DFT results

Task: estimate the MS2 result for B2 RuAl in Pm-3m (at 12 GPa).
Answer: V/N 12.6 Å³ per atom
Experimentally, RuAl (Pm-3m) at ambient pressure has a volume of 13.39 Å³/atom (diffraction).

Q: What does GFN1-xTB (tight binding) give for CSi2 in #119?
A: The V/N is 14.3 Å³ per atom.

Q: What does PW91 give for alpha-Sn in Fd-3m (+2.25% biaxial strain in the (110) plane)?
A: The V/N is 38.0 Å³ per atom.
When unstrained Sn (Fd-3m) is measured, the volume is 34.19 Å³/atom (diffraction).

Task: estimate the PET-OMat-S (machine-learned potential) result for cubic SrF2 in Fm-3m (-0.8% biaxial strain in the (001) plane).
Answer: V/N 16.6 Å³ per atom
When unstrained SrF2 (Fm-3m) is measured, the volume is 16.26 Å³/atom (diffraction).

Task: estimate the r2SCAN result for BN in #216 (uniaxial [110] strain of -2%).
Answer: V/N 5.8 Å³ per atom
In experiments on unstrained BN (F-43m), the volume is 5.91 Å³/atom (diffraction).

Q: What does PBE give for α-Ti in P63/mmc (at 15 GPa)?
A: The V/N is 15.6 Å³ per atom.
Experimentally, Ti (P63/mmc) at ambient pressure has a volume of 17.64 Å³/atom (diffraction).

Q: What does PET-OMAD-S (machine-learned potential) give for magnesium silver phosphide (MgAgP) in #216?
A: The V/N is 18.4 Å³ per atom.

Q: What does PBE give for titanium niobium carbide (TiNbC2) in #123?
A: The V/N is 10.7 Å³ per atom.

Q: What does PBEsol give for OSeSr2 in #123?
A: The V/N is 24.3 Å³ per atom.

Task: estimate the PET-OMAD-S (machine-learned potential) result for scandium indium nitride (ScIn3N4) in #156.
Answer: V/N 15.1 Å³ per atom

Q: What does MACE-MPA-0+D3(BJ) (machine-learned potential) give for rock-salt BaS in Fm-3m?
A: The V/N is 32.8 Å³ per atom.
When it is measured, the volume is 32.58 Å³/atom (diffraction).

Q: What does PBEsol give for the Li-Sn compound Li2Sn in #194?
A: The V/N is 18.2 Å³ per atom.

Q: What does PET-OMAD-S (machine-learned potential) give for gallium aluminum arsenide (GaAlAs2) in #156?
A: The V/N is 22.8 Å³ per atom.

Q: What does LDA give for gallium aluminum phosphide (Ga3AlP4) in #121?
A: The V/N is 20.1 Å³ per atom.

Q: What does PBEsol give for AlBP2 in #156 ((11-20)-plane biaxial strain: -0.5%)?
A: The V/N is 15.6 Å³ per atom.

Q: What does PBE give for AlGaF6 in R-3?
A: The V/N is 12.1 Å³ per atom.